Computed values

InGaSe3 (P63/mmc, #194) was studied in DFT (PBEsol) (remark: doubtful), where its VRH shear modulus G equals 16.55 GPa, its Young's modulus (Voigt–Reuss–Hill average) equals 45.65 GPa, its elastic stiffness constant C11 equals 82.24 GPa, its elastic stiffness constant C12 equals 69.72 GPa, its elastic stiffness constant C13 equals 36.83 GPa and its elastic stiffness constant C33 equals 115.2 GPa.
cubic perovskite SrMoO3 was studied in DFT (PBE), where its bulk modulus B_0 equals 184 GPa.
L12 MnZn3 was studied in DFT (PBEsol) (remark: not the ground state), where its electronic density of states near the Fermi level (within about 0.2 eV) equals 0.539 states/eV per atom, its average v_F equals 4.669 10⁵ m/s, its spin polarisation near the Fermi level equals -8.94 % and its largest single-site spin moment (m_max) equals 2.471 μB. As measured, MnZn3 (α) has an ordered moment of 2.5 μB (for Mn, neutron diffraction).
MnPt2Ni9 (P4/mmm, #123) was studied in DFT (PBEsol), where its magnetization M equals 0.82 μ_B/atom.
Pb6CdZnSe8 (P2/m, #10) (-1.5% isotropic strain within the (001) plane) was studied in RPBE, where its calculated band gap E_g equals 0.41 eV.
Ta3NbCN3 (Cm, #8) (at 3 GPa) was studied in SCAN, where its electronic density of states near the Fermi level (within about 0.2 eV) equals 0.277 states/eV per atom.
Within r2SCAN meta-GGA, tetragonal PbTiO3 (P4mm) is found to have a cell volume per atom of 13.1 Å^3/atom. Experiment gives it a volume of 12.67 Å³/atom (158 K, diffraction).
Within PET-OMat-S (machine-learned potential), Pd2MnPt3Ni2 (Cmmm) is found to have a VRH shear modulus G of 67.11 GPa, a Young's modulus (Voigt–Reuss–Hill average) of 176.6 GPa, an isotropic Poisson ratio (VRH) of 0.316, a longitudinal wave speed c_L in a polycrystal of 4.188 km s⁻¹, an isotropic aggregate V_S of 2.174 km s⁻¹ and a Debye temperature derived from elastic moduli of 299.2 K.
LiLaV2O7 (I-4m2, #119) (+3% uniaxial deformation along [110], cell otherwise fixed) was studied in DFT (PBEsol) (remark: doubtful: the gap is so narrow that the bands may be inverted), where its harmonic mean of the directional hole effective masses equals 1.448 mₑ.
WMo3S4Se4 (Pm, #6) was studied in rev-vdW-DF2, where its minimum first-shell coordination distance d_min of S equals 2.411 Å and its maximum first-shell bond length around sulfur equals 2.424 Å.
Within PBE+U, Sr3Ti2MnO9 (P63/mmc, #194) is found to have a lattice parameter a of 5.581 Å and a cell parameter along the c axis of 13.72 Å.
Within r2SCAN meta-GGA, a sheet of WMoTe4 is found to have a workfunction of 4.69 eV.
NaInTe2 (I4/mcm, #140) (at 2 GPa) was studied in GLLB-SC, where its calculated lowest direct bandgap equals 1.543 eV.
Within PET-OMAD-S+D3(BJ) (machine-learned potential), B3 ZnO is found to have a VRH shear modulus G of 36.25 GPa, a Young's modulus (Voigt–Reuss–Hill average) of 100.6 GPa, an elastic stiffness constant C11 of 173.4 GPa, an elastic stiffness constant C12 of 136.9 GPa and an elastic stiffness constant C44 of 57.25 GPa. In the lab, ZnO (P63mc) shows a Young's modulus of 123.5 GPa (bulk reference value, conventional grain size). In the lab, ZnO (wurtzite, P63mc) shows a shear modulus of 45 GPa.
beta-Sn (I41/amd, #141) was studied in PW91, where its electronic density of states near the Fermi level (within about 0.4 eV) equals 0.509 states/eV per atom.
CrO3 (Ama2, #40) (-3.6% isotropic strain within the (001) plane) was studied in HSE06 hybrid DFT, where its calculated lowest direct bandgap equals 3.328 eV. Experimentally, unstrained CrO3 (Ama2) has an optical gap of 2.0 eV (crystalline).
Within HSE06@PBE, Na2GeO3 (Cmc21, #36) (+1.5% isotropic strain within the (001) plane) is found to have a calculated band gap E_g of 4.85 eV.
Ti4InAlC2 (P-6m2) was studied in DFT (PBEsol), where its electronic density of states near the Fermi level (within about 0.2 eV) equals 0.319 states/eV per atom.
NbMoSe3S (P3m1, #156) (-1.5% isotropic strain within the (0001) plane) was studied in GFN1-xTB (tight binding), where its DOS(E_F) equals 0.952 states/eV per atom, its energy relative to the unstrained structure equals 3.505 meV per atom and its average in-plane stress (σ_xx + σ_yy)/2 (tensile > 0) equals -2.232 GPa.
Within PET-OMAD-S (machine-learned potential), skutterudite LaRu4Sb12 is found to have a cell volume per atom of 23.4 Å^3/atom.
Within SevenNet-l3i5 (machine-learned potential), rocksalt HfC ([001] axis strained uniaxially by +1.5%) is found to have a cell volume per atom of 12.7 Å^3/atom.
Within PBE+D3(BJ), 2H-GaS (+1% isotropic strain within the (0001) plane) is found to have a calculated band gap E_g of 1.35 eV. In experiments on unstrained GaS (P63/mmc), the band gap is 2.5 eV.
Within HSEsol, VOF3 (P41, #76) is found to have a calculated band gap E_g of 4.95 eV.
AgAlO2 (R-3m, #166) was studied in optB88-vdW (remark: doubtful: it includes the strain energy of another functional's geometry), where its E_form equals -2.13 eV per atom.